Calculated properties

At the DFT (PBE) level, CdHgSSe (P3m1) (remark: without LO-TO splitting) shows a top optical phonon of 232 cm⁻¹.
According to PW91, monoclinic ZrO2 (P21/c) (remark: doubtful: it includes the strain energy of another functional's geometry) has an energy relative to the Pca21 structure of -23.01 meV/atom.
According to MACE-MPA-0 (machine-learned potential), ordered Hf0.5Zr0.5O2 (I41/a) has a volume of 12 Å³ per atom.
At the r2SCAN meta-GGA level, InF3 (R-3c) shows a static permittivity of 6.
According to PET-MAD-S 1.6 (machine-learned potential), TaAs (P-6m2) ((0001) plane strained biaxially by +3%) has a volume of 18 Å³ per atom.
At the AM05 level, LiPd2Pb (Fm-3m) shows a volume of 16 Å³ per atom. In experiments on it, the volume is 16.26 Å³/atom (diffraction).
According to RPBE, high-temperature clinoenstatite (MgSiO3) (C2/c) (remark: doubtful: it includes the strain energy of another functional's geometry) has an energy relative to the Pbcn structure of 0.440 meV/atom.
At the DFT (PBEsol) level, alpha-CuInSe2 ((001) plane strained biaxially by +2%) shows a strain normal to the (001) plane of -2.692 %.
At the DFT (PBE) level, Li2NbBiO6 (R3) (+2% uniaxial deformation along [0001], cell otherwise fixed) shows a mean electron mass of 0.64 electron masses.
At the DFT (PBE) level, Ba2ScBiO6 (P4/mmm) shows a bulk modulus of 114 GPa.
According to DFT (PBEsol), SrPbZr2O6 (I-42m) has a calculated band gap of 3.3 eV.
At the DFT (PBE) level, Ga6NP5 (C222) (biaxially strained by +2.4% in the (001) plane, cell otherwise fixed) shows a mean electron mass of 0.07 electron masses.
At the PBE+D3(BJ) level, VPtTe4 (P2/m) (biaxially strained by +2% in the (001) plane, cell otherwise fixed) shows a density of states within about 0.2 eV of the Fermi level of 0.639 states/eV per atom, a spin polarisation near the Fermi level of 50.08 %, a largest spin moment on one atom of 1.574 μB, an energy relative to the unstrained cell of 6.350 meV/atom and a mean in-plane stress, positive in tension of 2.034 GPa.
At the DFT-LDA level, Sr2HfSnO6 (I4/m) (remark: doubtful) shows a mean electron mass of 0.49 electron masses.
According to DFT (PBE), Cd2ZnS3 (Imm2) (at a pressure of 3 GPa) has a volume of 23 Å³ per atom.
At the MACE-MPA-0 (machine-learned potential) level, Pt2AlCu9 (P4/mmm) shows a shear modulus (Hill average) of 50.19 GPa, a Young's modulus (Hill average) of 135.0 GPa, an elastic constant C11 of 183.9 GPa, an elastic constant C12 of 123.0 GPa, an elastic constant C13 of 131.8 GPa and an elastic constant C33 of 163.4 GPa.
According to DFT-LDA, BaZrGe2 (Pmn21) (+2% uniaxial deformation along [010], cell otherwise fixed) has a density of states within about 0.2 eV of the Fermi level of 0.608 states/eV per atom, an energy relative to the unstrained cell of 3.297 meV/atom and a uniaxial stress, positive in tension of 2.344 GPa.
At the r2SCAN+rVV10 level, Hf3VS8 (P2/m) shows a net moment of 0.1 μB per atom.
At the DFT (PBEsol) level, WS3 (P6/mmm) (at 2 GPa) shows a density of states within about 0.4 eV of the Fermi level of 0.522 states/eV per atom.
According to DFT (PBEsol), Pd3Cu3Sn2 (Pmm2) has a lattice constant a of 4.480 Å, a lattice constant b of 5.683 Å, a lattice constant c of 4.664 Å, a density of 10.45 g/cm³ and a mean distance to the nearest neighbour of 2.678 Å.
At the DFT (PBEsol) level, LiSrTiH6 (F-43m) ([111] axis strained uniaxially by -1%) shows a largest spin moment on one atom of 0.641 μB, an energy relative to the unstrained cell of 0.230 meV/atom and a uniaxial stress, positive in tension of -0.404 GPa.
According to HSE06@PBE, GaAlAs2 (Pmn21) has a calculated smallest direct gap of 1.959 eV.
At the r2SCAN+rVV10 level, A15 V3Ge (Pm-3n) (-1.5% biaxial strain in the (001) plane) shows a density of states within about 0.2 eV of the Fermi level of 1.268 states/eV per atom.
According to DFT (PBE), Al3P2As (P3m1) has an energy of formation of -0.6 eV per atom.